yttrium iron cobalt carbide (YFeCo3C) (P6/mmm, No. 191); DFT (PBE); largest spin moment on one atom: 2.690 μB
CsNaNiO2 (C2/m); PBE+U; largest spin moment on one atom: 1.600 μB
LiAsCr4O8 (I-4m2, No. 119), +0.5% biaxial strain in the (001) plane; DFT (PBEsol); largest spin moment on one atom: 2.246 μB; energy relative to the unstrained cell: 0.279 meV/atom; mean in-plane stress, positive in tension: 0.850 GPa
CsNiCl3 (cesium nickel trichloride) (P63/mmc, No. 194), +2.4% uniaxial strain along [0001], other dimensions held; PBEsol+U; largest spin moment on one atom: 1.704 μB; energy relative to the unstrained cell: 2.140 meV/atom; uniaxial stress, positive in tension: 1.342 GPa; vs measured: unstrained CsNiCl3 (P63/mmc): ordered moment 1.1 μB (for Ni, neutron diffraction)
strontium iron tin antimonide (Sr3FeSn2Sb) (Cmce, No. 64); DFT (PBE); largest spin moment on one atom: 2.480 μB
MnNiP2S6 (C2, No. 5), -3.6% biaxial strain in the (001) plane, other dimensions held; rev-vdW-DF2; largest spin moment on one atom: 3.962 μB; energy relative to the unstrained cell: 26.76 meV/atom; mean in-plane stress, positive in tension: -6.565 GPa
tin iron niobium oxide (Sn2FeNbO6) (P4/mmm, No. 123); hybrid DFT (HSE06); largest spin moment on one atom: 4.240 μB
Ag2NiCr3O8 (R-3m); DFT (r2SCAN); largest spin moment on one atom: 2.670 μB
zirconium chromium nitride (ZrCr2N3) (P-3m1, No. 164), on the lattice of ZrTi2N3; DFT (PBEsol); largest spin moment on one atom: 2.205 μB
magnesium nickel oxide (MgNiO2) (R-3m, No. 166); DFT (PBEsol); largest spin moment on one atom: 1.565 μB
tantalum niobium cobalt germanide (Ta2NbCo3Ge3) (Ima2, No. 46); DFT (PBE); largest spin moment on one atom: 0.500 μB
NiO (nickel(II) oxide) (R-3m, No. 166); SCAN; largest spin moment on one atom: 1.592 μB; vs measured: ordered moment 1.8 μB (NaCl type, rhombohedrally distorted, for Ni)
ordered MnSe0.5Te0.5 (P-6m2, No. 187), -1% biaxial strain in the (11-20) plane; DFT (PBE); largest spin moment on one atom: 3.864 μB; energy relative to the unstrained cell: 1.590 meV/atom; mean in-plane stress, positive in tension: -0.975 GPa
AgCrP2Se6, sheet; WC; largest spin moment on one atom: 2.744 μB
FeZnSSe (Cm), on the lattice of MnZnSSe; DFT (PBE); largest spin moment on one atom: 3.107 μB
Cu2CoSiS4 (I-42m, No. 121), at 10 GPa; hybrid DFT (HSE06); largest spin moment on one atom: 2.333 μB
lanthanum titanium nickel oxide (La2TiNiO6) (Fm-3m, No. 225); DFT (r2SCAN); largest spin moment on one atom: 1.629 μB; vs measured: La2TiNiO6 (P21/c): ordered moment 2.05 μB (for Ni, 1.5 K, neutron powder diffraction)
MnP-type iron arsenide, -1.5% biaxial strain in the (100) plane; DFT (PBE); largest spin moment on one atom: 1.145 μB; vs measured: unstrained FeAs (orthorhombic MnP-type, Pnma): ordered moment 0.5 μB (powder, for Fe, 12 K, neutron diffraction)
strontium chromium aluminum oxide (Sr2CrAlO5) (Ima2, No. 46); PBE+U; largest spin moment on one atom: 2.900 μB
MnS (manganese(II) sulfide) (I-4m2, No. 119); DFT (PBE); largest spin moment on one atom: 3.864 μB; vs measured: MnS (α, Fm-3m): ordered moment 5 μB (for Mn, low temperature, neutron diffraction)
gadolinium indium nitride (GdInN2) (R-3m, No. 166), +3% biaxial strain in the (0001) plane, other dimensions held; DFT (r2SCAN); largest spin moment on one atom: 6.754 μB
FeTa2O6 (P42/mnm), spins alternating (001) planes; PBEsol+U; largest spin moment on one atom: 3.704 μB; vs measured: FeTa2O6 (P42/mnm): ordered moment 4.08 μB (for Fe)
lithium copper fluoride (LiCu2F5) (Cmcm, No. 63); DFT (r2SCAN); largest spin moment on one atom: 0.782 μB
YNi2CAs (Cmcm); DFT (PBE); largest spin moment on one atom: 0.000 μB